- La4CuP4O (C2/m): r2SCAN+rVV10 computed band gap 0.08 eV
- Bi2ZnZrO6 (Pba2): r2SCAN+rVV10 computed band gap 3.21 eV
- Ca2Mn2As2PH (Cmcm): hybrid DFT (HSE06) computed band gap 1.07 eV
- Hg2MnF6 (P-1): r2SCAN+U+rVV10 computed band gap 2.19 eV
- zinc blende BeO: r2SCAN+rVV10 computed band gap 7.74 eV [measured: BeO (wurtzite, P63mc): band gap = 10.6 eV]
- CrTiF8 (P21/c): r2SCAN+U+rVV10 computed band gap 1.51 eV
- Mg2CoSe3 (Pmn21): r2SCAN+rVV10 computed band gap 0.84 eV
- Ca4As2Te (I-42d): G0W0 with spin-orbit coupling computed band gap 2.67 eV
- Ir2AgZn6Al (R-3m): hybrid DFT (HSE06) computed band gap 0.00 eV
- Li3PbTe (R-3m): r2SCAN+rVV10 (remark: without spin-orbit coupling) computed band gap 0.16 eV
- MnS (Ibam): DFT (r2SCAN) computed band gap 1.81 eV
- LaYMgO4 (P212121): DFT (r2SCAN) computed band gap 4.76 eV
- Nb2VGa (P42/mmc): DFT (r2SCAN) computed band gap 0.00 eV
- W2RuC (Amm2): DFT (r2SCAN) computed band gap 0.00 eV
- LaNiSb2 (P4/nmm): r2SCAN+rVV10 computed band gap 0.00 eV
- olivine-type Mn2GeSe4: r2SCAN+rVV10 computed band gap 0.51 eV